First-principles data

Fe₇As (space group No. 12)
functional: r2SCAN
V/N: 12.1 A^3/atom

BaAl₂Si₂ (space group No. 139)
functional: PBEsol
V/N: 21.3 A^3/atom
experimental value: BaAl2Si2 (Pnma): volume = 23.16 Å³/atom (298 K, diffraction)

CaCuO(BO3) (space group Pmma)
functional: r2SCAN
V/N: 11.4 A^3/atom

Cd2Os(CN)6 (space group R-3)
functional: r2SCAN
V/N: 18.6 A^3/atom

Li15Ga4 (space group P-1)
functional: PBE
V/N: 16.5 A^3/atom

CaNi (space group No. 63)
functional: r2SCAN
V/N: 21.9 A^3/atom

Tl2WO4 (space group P-3m1)
functional: PBE
V/N: 21.6 A^3/atom

La₄Eu₃Rh₄Te₅ (space group No. 166)
functional: PBE
V/N: 29.9 A^3/atom